With r²SCAN, we obtain for BrCl5Cs2Ge in I4mm, #107 (-1.5% [001] uniaxial strain) (remark: doubtful) a hole eff. mass (directional harmonic avg.) of 1.521 m_0.
With r²SCAN, we obtain for Al5AsGa3Sb7 in R3m, #160 an enthalpy of formation of -0.27 eV per atom.
With PET-OMAD-S+D3(BJ) (machine-learned potential), we obtain for Al2Se3S2 in Cm a volume of 20.7 Å3/atom.
Calculations on α-arsenic telluride in C2/m, #12 (+2% [001] uniaxial strain) with HSE06+D3(BJ) yield a calculated Eg^dir of 0.888 eV. Experiment gives unstrained As2Te3 (monoclinic, C2/m) a band gap of 1.0 eV (0 K).
With HSE06, we obtain for Sr2CaMgCl8 (strontium calcium magnesium chloride) in Cmmm, #65 a calculated E_gap of 6.19 eV.
With r²SCAN, we obtain for Ba2SrUO6 (barium strontium uranium oxide) in R-3, #148 a calculated Eg^dir of 2.537 eV.
With LDA, we obtain for Cs2IrF5 in P4/mmm (remark: doubtful: the gap is so narrow that the bands may be crossed or inverted) a calculated E_gap of 0.02 eV.
Calculations on PbSiC2 in Pmm2 with SevenNet-0 (machine-learned potential) (remark: doubtful: it includes the strain energy of another functional's geometry) yield an enthalpy of formation of 0.79 eV per atom.
With r²SCAN, we obtain for alpha-Ga2O3 in R-3c (+6.75% shear strain between [11-20] and [1-100]) a strong optical absorption onset E_onset at 10 μm⁻¹ of 4.808 eV, a reflectivity at 589 nm of 11.06 %, an index of refraction at 589 nm of 1.997, an extinction coefficient at 589 nm of 0.000, an index of refraction at 193 nm of 2.261 and an extinction coefficient at 193 nm of 0.304. Measurements on Ga2O3 (R-3c) find a refractive index of 2.01 (film, 269 nm, at 633 nm, spectroscopic ellipsometry).
With SevenNet-0 (machine-learned potential), we obtain for YRhH6 (yttrium rhodium hydride) in R-3m, #166 (-3% [0001] uniaxial strain, lateral dimensions fixed) a ΔE vs. the undeformed cell of 3.646 meV/atom and a tension-positive uniaxial stress of -4.545 GPa.
Calculations on InS2Sb in P2/m, #10 with r²SCAN yield a density of electronic states g(E) within roughly 0.2 eV on either side of the Fermi level of 0.128 states/eV per atom.
Calculations on BiMoN2 (bismuth molybdenum nitride) in R-3m, #166 with r²SCAN yield a volume of 13.9 Å3/atom.
With MACE-MPA-0 (machine-learned potential), we obtain for CdHgZn3Te5 (cadmium mercury zinc telluride) in R3m, #160 a stiffness matrix element C44 of 14.03 GPa, a Hill-averaged Poisson ratio of 0.323, a polycrystalline P-wave velocity of 3.244 km/s, an aggregate shear-wave velocity VS of 1.661 km/s and a Debye temperature derived from elastic moduli of 173.5 K.
With PBEsol+SOC, we obtain for Ba2IrZnS6 (barium iridium zinc sulfide) in Fm-3m, #225 a density of electronic states g(E) within roughly 0.2 eV on either side of the Fermi level of 1.103 states/eV per atom.
Calculations on WC-type niobium nitride (applied [11-20]–[1-100] shear of +1.5%) with PET-MAD-S 1.6 (machine-learned potential) yield a ΔE vs. the undeformed cell of 1.213 meV/atom and a shear stress of 2.481 GPa.
Calculations on AlCu11 intermetallic in C2/m, #12 with HSE06 yield a density of electronic states g(E) within roughly 0.4 eV on either side of the Fermi level of 0.228 states/eV per atom.